Computed values

In the lab, AlAs (F-43m) shows a volume of 22.67 Å³/atom (diffraction). We ran r2SCAN+D3(BJ) on SC16 aluminum arsenide and found that its volume is 21 Å³ per atom. We ran SevenNet-0 (machine-learned potential) on Si3CGe2 (space group P3m1) (-1.5% biaxial strain in the (0001) plane) and found that its volume is 17 Å³ per atom. In experiments on V3B2 (P4/mbm), the volume is 10.02 Å³/atom (diffraction). We ran PBEsol on V3B2 (space group P4/mbm) and found that its volume is 10 Å³ per atom. In the lab, Ir3Mo (P63/mmc) shows a volume of 14.29 Å³/atom (diffraction). We ran PBE on Ir3Mo (space group Pm-3m) and found that its volume is 15 Å³ per atom.